Simulation summary

We ran LDA on BaAg2TlSe4 (I-42m) and found that its volume is 25.8 Å³/atom.

When GeI3 (R-3, No. 148) (external pressure of 4 GPa) is calculated with LDA, the volume is 31.6 Å³/atom.

We ran r2SCAN on Cu4AlInS6 (Cm, No. 8) (-2% uniaxial strain parallel to [001]) and found that its volume is 18.8 Å³/atom.

When VPt4Ge3 (I4/mmm, No. 139) is calculated with LDA, the volume is 14.9 Å³/atom.

When La4In2O (I4/mmm, No. 139) is calculated with MACE-MPA-0 (machine-learned potential), the volume is 29.5 Å³/atom.

When Bi3SbSe3 (P2_1/m, No. 11) is calculated with r2SCAN, the volume is 33.4 Å³/atom.

We ran PBEsol on AgAuGa2Se4 (I-4) (+2.25% uniaxial strain along [100]) and found that its volume is 24.5 Å³/atom.

When TiCoNi2Ge2 (P4mm, No. 99) is calculated with r2SCAN (remark: doubtful), the volume is 13.3 Å³/atom.

We ran optB88-vdW on Li4YSc3Te8 (C2/m, No. 12) and found that its volume is 26.6 Å³/atom.

When ReNi4 (I4/m, No. 87) is calculated with rMS-RPBEl, the volume is 11.2 Å³/atom.

We ran vdW-DF3-opt2 on NOF (P2_12_12_1, No. 19) and found that its volume is 14.0 Å³/atom.

We ran PET-OMat-S (machine-learned potential) on CoNi5 (P-62m, No. 189) and found that its volume is 10.8 Å³/atom.

We ran PBEsol on Cd3ZnSe3Te (Pm, No. 6) and found that its volume is 28.0 Å³/atom.

When ordered W0.75Mo0.25O3 (I4mm, No. 107) (biaxially strained by -1% in the (110) plane) is calculated with HSE06, the volume is 13.8 Å³/atom.

When Fr3KBr4 (Cmmm) (-1.5% uniaxial strain along [010]) is calculated with HSE06, the volume is 48.3 Å³/atom.

When HgVS2 (Pmc21) (spins alternating (100) planes) is calculated with rVV10, the volume is 20.5 Å³/atom.

When ordered ZrS1.5Se0.5 (Fmm2, No. 42) (external pressure of 8 GPa) is calculated with rVV10, the volume is 18.2 Å³/atom.

We ran PBEsol on Mn2NiPdAl4 (Pmmm) (+3% biaxial strain in the (001) plane) and found that its volume is 13.2 Å³/atom.

We ran CHGNet 0.3.0 (machine-learned potential) on LaPdSi2 (Cmcm, No. 63) (biaxially strained by +0.75% in the (001) plane) and found that its volume is 19.9 Å³/atom.

We ran CHGNet 0.3.0 (machine-learned potential) on W2MoCo2Ni7 (C2/m) (-1.5% biaxial strain in the (010) plane) and found that its volume is 11.7 Å³/atom.

We ran LDA on Zr2TiVS8 (P-3m1, No. 164) (external pressure of 2 GPa) and found that its volume is 17.9 Å³/atom.

We ran PBEsol on CsLiAg4Bi2 (P3m1, No. 156) and found that its volume is 27.4 Å³/atom.

We ran r2SCAN on Ba3In2O6 (I4/mmm) (-0.75% uniaxial strain along [100]) and found that its volume is 17.4 Å³/atom. In experiments on unstrained Ba3In2O6 (I4/mmm), the volume is 17.33 Å³/atom (diffraction).

We ran LDA on GaBiSe2Te (P3m1) (+1.6% biaxial strain in the (0001) plane) and found that its volume is 25.8 Å³/atom.